Formula	Symmetry	Case	Functional	Remark	Result	expt.
CsPdBr3	No. 12	(100) biaxial strain, ε = +4.5%	M06-SX	-	calculated band gap 3.17 eV	-
Ag2InSnSb2	Cm	-	PET-OMAD-S (machine-learned potential)	-	volume 22.9 Å³ per atom	-
CaMg3Si2	No. 224	-	r²SCANh	-	calculated band gap 0.88 eV	-
ZrSi2C3	No. 44	(100) biaxial strain, ε = -2.4%	DFT (LDA)	-	calculated band gap 0.18 eV	-
In2Al4P5Sb	No. 156	-	PET-OMAD-S (machine-learned potential)	-	bulk modulus 70 GPa	-
RbIrSe2	No. 160	-	revPBE0	-	calculated smallest direct gap 2.870 eV	-
TaGe2	I4/mmm	-	SCAN	-	density of states within about 0.2 eV of the Fermi level 0.265 states/eV per atom; mean Fermi velocity 8.227 10⁵ m/s	-
HgCd3Te4	No. 38	-	DFT-PBEsol	-	volume 34.3 Å³ per atom	-
TiPtCu2	No. 63	-	EAM (force field)	-	volume 13.6 Å³ per atom	-
BaAg2SiSe2Te2	C2	-	DFT-HSE06	without LO-TO splitting	highest zone-center phonon frequency 422 cm⁻¹	-
Rh2PdZn3	No. 123	-	HSE12s	without LO-TO splitting	highest zone-center phonon frequency 222 cm⁻¹	-
Bi4Te3	No. 166	-	MACE-MPA-0+D3(BJ) (machine-learned potential)	without LO-TO splitting	highest zone-center phonon frequency 148 cm⁻¹	-
BaAu2Sn2	P21/m	-	DFT-r2SCAN	-	bulk modulus 66 GPa	-
Mn2GeS4	No. 121	-	PBEsol+U	-	calculated smallest direct gap 2.250 eV	-
Re2CoGa	No. 216	-	MS2	-	density of states within about 0.2 eV of the Fermi level 0.330 states/eV per atom; mean Fermi velocity 3.602 10⁵ m/s; spin polarisation near the Fermi level 41.96 %; largest spin moment on one atom 1.580 μB	-
Mg2ZnCd3Se2Te4	No. 5	-	DFT-PBEsol	doubtful	mean electronic relative permittivity 7.394; long-wavelength refractive index (mean over directions) 2.719	-
AcZn2PN4	No. 121	(100) biaxial strain, ε = +1.5%	DFT-r2SCAN	-	energy relative to the unstrained cell 3.849 meV/atom; mean in-plane stress, positive in tension 3.200 GPa	-
ZnSb2S	No. 160	-	PBEsol+D3	-	shear modulus (Hill average) 18.14 GPa; Young's modulus (Hill average) 48.07 GPa; elastic constant C11 89.07 GPa; elastic constant C12 36.90 GPa; elastic constant C13 26.99 GPa	-
1T-SnS2	-	+3.6% shear deformation between [0001] and [11-20]	SCAN+rVV10	-	calculated smallest direct gap 2.176 eV	unstrained SnS2 (CdI2 type (C6), P-3m1): smallest direct gap 2.88 eV (direct transition, optical absorption)
GaAl2N3	P4/nmm	at 20 GPa	DD-r²SCANH	-	calculated band gap 4.97 eV	GaAl2N3 (alloy, P63mc): band gap 4.87 eV (film, optical transmittance and reflectance)
MgZnO2	No. 129	[100] axis strained uniaxially by +1.5%	rMS-RPBEl	-	calculated band gap 2.04 eV	Mg0.5Zn0.5O (alloy): band gap 4.5 eV (film, metastable solid solution)
Ni2TaPO7	Cm	-	PBEsol+U	not the ground state	largest spin moment on one atom 1.800 μB	-
Ag3PSe4	No. 31	-	DFT (LDA)	doubtful: it includes the strain energy of another functional's geometry	formation energy -0.02 eV per atom	-
Mo2W5	No. 166	-	PET-MAD-S 1.6 (machine-learned potential)	without LO-TO splitting	highest zone-center phonon frequency 211 cm⁻¹	-
HfZr2N	No. 5	-	DFT-HSE06	-	volume 17.9 Å³ per atom	-
stannite Cu2HgSnS4	-	[110] axis strained uniaxially by +2%	vdW-DF	-	volume 24.1 Å³ per atom	-
SnGe	No. 186	-	HSEsol	-	calculated band gap 0.00 eV	-
AgNO3	R-3c	-	mBEEF	-	calculated band gap 2.12 eV	-
FeNi2Te4	C2/m	+3% biaxial strain in the (001) plane, other dimensions held	DFT-r2SCAN	-	density of states within about 0.2 eV of the Fermi level 0.635 states/eV per atom; spin polarisation near the Fermi level -26.40 %; largest spin moment on one atom 2.916 μB; energy relative to the unstrained cell -56.57 meV/atom; mean in-plane stress, positive in tension -0.160 GPa	-
In4N2S2Se	No. 12	-	DFT-r2SCAN	-	formation energy -0.28 eV per atom	-
KNbO3	No. 99	[001] axis strained uniaxially by -3%	DFT-HSE06	-	lattice constant a 3.975 Å; lattice constant c 4.020 Å; density 4.705 g/cm³; longest distance from O to its first shell of neighbours 1.993 Å	unstrained KNbO3 (rhombic, Amm2): density 4.64 g/cm³; unstrained KNbO3 (tetragonal, P4mm): a = 3.997, c = 4.063 Å
PdGa3	Cmcm	-	DFT-PBEsol	doubtful: it relaxed to a cell whose proportions differ from the given one's by over 8%	volume 16.5 Å³ per atom	-